First-principles data

KNaZn2F6 [Fm-3m], -1.5% uniaxial strain along [001] / PW91 / calculated band gap: 3.8 eV
Hf3ZrO8 [No. 1] / r²SCAN / electron band mass: 1.47 m_0
zinc-blende AlP, lattice fixed to that of GaP / GW (G₀W₀@PBE) / calculated minimum vertical band gap: 4.382 eV [experiment: unstrained AlP (cubic, F-43m): smallest direct gap 3.6 eV (4.2 K, at Γ point)]
TiSSe, atomically thin sheet, lattice fixed to that of SnSSe / PBEsol (remark: doubtful) / ionization energy: 5.8 eV
SrAl2PbO6 [No. 123] / r²SCAN / volume: 11 Å^3/atom
WMo [No. 65], -1.6% strain applied along the [001] axis / AM05 (remark: without LO-TO splitting) / ω_max(Γ): 265 1/cm
ZnSnO2 [No. 99], lattice fixed to that of CdSnO2 / HSE06@PBE / calculated minimum vertical band gap: 2.462 eV
Al2PSb [P3m1] / PBEsol+D3 / lowest zone-center optical phonon frequency (negative if imaginary): 60.15 1/cm
AgNiPI [No. 160] / PET-OMat-S (machine-learned potential) / modulus of rigidity (Hill average): 8.77 GPa / Hill Young's modulus E_H: 25.10 GPa / elastic tensor component C11: 75.34 GPa / elastic tensor component C12: 44.11 GPa / elastic tensor component C13: 46.79 GPa / elastic tensor component C33: 131.5 GPa
ScBiMn2O6 [No. 146] / PBE / theoretical density: 6.424 g/cm^3 / average nearest-neighbor distance: 2.012 Å / cell length a: 5.371 Å / unit-cell edge length c: 14.27 Å / mean first-shell distance at the Mn site: 2.078 Å
SnGe4Si [No. 5] / PET-OMAD-S (machine-learned potential) / formation energy from the elements: 0.1 eV atom⁻¹
Ba2LaPaO6 [No. 225] / MACE-MPA-0 (machine-learned potential) / volume: 19 Å^3/atom
Ti2Co12P7 [P-6] / PBEsol (remark: doubtful: the average over energy may be far from the value at the Fermi level itself, and can even change the other way) / spin polarisation of the electronic states near the Fermi level: -9.54 %
Sn3SiO8 [No. 148] / SCAN / electron band mass: 0.21 m_0
BaCaF4 [P4/mmm] / PBE / volume: 17 Å^3/atom
HgMnS2 [No. 8], lattice fixed to that of CdMnS2 / AM05 / net spin moment: 0.0 μB per atom
cubic RbZnF3 / PBEsol / lowest zone-center optical phonon frequency (negative if imaginary): 116.7 1/cm / mean electronic dielectric constant ε_∞: 2.551 / long-wavelength index of refraction (isotropic average): 1.597 / refractive index difference n_e − n_o: 0.000 [experiment: refractive index 1.508 (powder, at 589 nm, grain immersion)]
LaLuAl2O6 [R32] / r²SCAN / formation energy from the elements: -3.6 eV atom⁻¹
BaCaC2O6 [No. 166] / PBEsol / volume: 14 Å^3/atom [experiment: BaCaC2O6 (P21): volume 13.45 Å³/atom (diffraction)]
W3ReS8 [Pmm2], +2.4% uniaxial strain along [001], other dimensions held / LDA / density of electronic states g(E) within roughly 0.4 eV on either side of the Fermi level: 0.219 states/eV per atom
Sn3SO6, sheet / PBEsol / electron affinity: 3.5 eV
Sr2BiTaO6 [Pmm2] / PBE (remark: doubtful) / hole conductivity effective mass (directional harmonic mean): 1.047 m_0
CuAl2-type CrSb2 [I4/mcm], no spin / PBE / volume: 19 Å^3/atom [experiment: CrSb2 (Pnnm): volume 22.59 Å³/atom (diffraction)]
HfZr2TiO8 [No. 82], +2% strain applied along the [001] axis / revTPSS / hole conductivity effective mass (directional harmonic mean): 1.569 m_0
Cd4HgTe5 [No. 44] / Stillinger-Weber (force field) / volume: 34 Å^3/atom
Ru3Ni [No. 187] / PBEsol / density of electronic states g(E) within roughly 0.2 eV on either side of the Fermi level: 0.958 states/eV per atom / avg. Fermi velocity v_F: 4.220 10⁵ m/s
NaCrSSe [No. 160] / revPBE / net spin moment: 0.8 μB per atom
Hf2TiMoN4 [P4mm], at 9 GPa / r²SCAN / volume: 10 Å^3/atom
Na2PdC2 [P-3m1] / PBEsol (remark: without LO-TO splitting) / ω_max(Γ): 1863 1/cm [experiment: highest zone-centre phonon 1862 cm⁻¹ (powder, Raman)]
Na2SnO2 [No. 19] / SevenNet-l3i5+D3(BJ) (machine-learned potential) / modulus of rigidity (Hill average): 23.05 GPa / Hill Young's modulus E_H: 56.56 GPa / Poisson's ratio (Voigt–Reuss–Hill average): 0.227 / v_L (polycrystal): 4.020 km s⁻¹ / transverse elastic wave velocity in the polycrystal: 2.389 km s⁻¹ / θ_D^el: 311.4 K
Sr2HfRuO6 [P4/mbm], +2% biaxial strain in the (001) plane / r²SCAN / volume: 13 Å^3/atom
BaSb2 [No. 65] / PBE / theoretical density: 5.684 g/cm^3 / average nearest-neighbor distance: 3.207 Å / cell length a: 5.006 Å / lattice parameter b: 9.310 Å / unit-cell edge length c: 4.774 Å / minimum pair distance r_min around Ba sites: 3.757 Å